Compound; Symmetry; Case; measured; Functional; Remark; V/N [Å^3/atom]
Mg2Bi3As; C2; -; -; PET-OMat-S+D3(BJ) (machine-learned potential); doubtful: it relaxed to a cell whose proportions differ from the given one's by over 8%; 27.6
Li2TlSbBr6; R-3; -; -; DFT (PBEsol); -; 31.7
BaAu2Si2; Fmmm; -; -; TM; -; 20.6
Si3CGe2; I-4m2; -; -; DFT (r2SCAN); -; 17.1
Pb5Se4Te; C2/m; +1.5% uniaxial strain parallel to [001]; -; GFN1-xTB (tight binding); -; 26.8
CaAl2C2; P-3m1; -; -; optPBE-vdW; -; 13.2
GeSe2; Pa-3; -; -; MACE-MPA-0 (machine-learned potential); -; 25.3
MgZnSi2Sb2P2; C2; -; -; DFT (PBEsol); -; 23.6
Mg4CdTe5; R3m; -; -; TM; -; 33.4
Li2MgBr4; Cmmm; -; -; DFT (PBEsol); -; 22.9
Al2PN; P4/mmm; -; -; HISS; -; 12.1
C54 TiSi2; -; +1.2% uniaxial strain parallel to [001]; unstrained TiSi2 (Fddd): volume = 14.14 Å³/atom (diffraction); PET-OMat-S (machine-learned potential); -; 14.3
Ge3Si; P-4m2; external pressure of 6 GPa; -; PET-OMat-S (machine-learned potential); -; 21.1
In2Ga3P3Te3; Pmm2; -; -; DFT (PBEsol); -; 26.2
ScMnFe3Co; R3m; -; -; DFT (PBEsol); -; 12.6
NbCrC2; P4/mmm; -; -; SevenNet-0 (machine-learned potential); -; 10.3